Calculated properties

According to DFT (PBE), TiMoCo₄ (F-43m) has a N(E) within ~0.2 eV of EF of 1.711 states/eV per atom.
According to DFT-LDA, Cu₂Ge (P6₃/mmc) (at a pressure of 6 GPa) has a N(E) within ~0.2 eV of EF of 0.275 states/eV per atom.
At the DFT (PBE) level, PdAuBi₈ (C222) (-1.5% [010] uniaxial strain) shows a N(E) within ~0.2 eV of EF of 0.558 states/eV per atom.
At the DFT-LDA level, awaruite (Ni₃Fe) (at a pressure of 5 GPa) shows a N(E) within ~0.2 eV of EF of 0.812 states/eV per atom, a mean Fermi speed of 2.686 10⁵ m/s, a degree of spin polarisation around EF of -60.44 % and a largest on-site spin moment of 2.731 μ_B. When Ni3Fe (Pm-3m) at ambient pressure is measured, the ordered moment is 2.97 μB (for Fe, neutron diffraction).
At the r2SCAN meta-GGA level, SrZrSe3 (P63/mmc) (at 1 GPa) (remark: doubtful) shows a N(E) within ~0.2 eV of EF of 0.115 states/eV per atom.
At the PBEsol+SOC level, VSi (Cmmm) (on the lattice of TiSi) shows a N(E) within ~0.2 eV of EF of 0.986 states/eV per atom.
At the r2SCAN meta-GGA level, a sheet of WReO₆ (biaxial strain ε∥ = +4.8%) (remark: doubtful) shows a N(E) within ~0.2 eV of EF of 0.186 states/eV per atom.
According to SCAN, InBNP (P3m1) has a N(E) within ~0.2 eV of EF of 0.207 states/eV per atom.
According to DFT (PBE), Pt3Zn2Al (P4/mmm) (on the lattice of Ni3Zn2Al) (remark: doubtful: the k-mesh, or the interpolation on it, may be too coarse) has a N(E) within ~0.2 eV of EF of 0.249 states/eV per atom.
At the DFT (PBE) level, Co₂PBr (P-6m2) (remark: doubtful) shows a N(E) within ~0.2 eV of EF of 0.499 states/eV per atom.
At the DFT-LDA level, indium metal (P6₃/mmc) (remark: doubtful) shows a N(E) within ~0.2 eV of EF of 0.416 states/eV per atom and a mean Fermi speed of 12.80 10⁵ m/s.
According to WC, NiAs-type molybdenum mononitride (P6₃/mmc) (+1% [0001] uniaxial strain) has a N(E) within ~0.2 eV of EF of 0.816 states/eV per atom and a mean Fermi speed of 3.553 10⁵ m/s.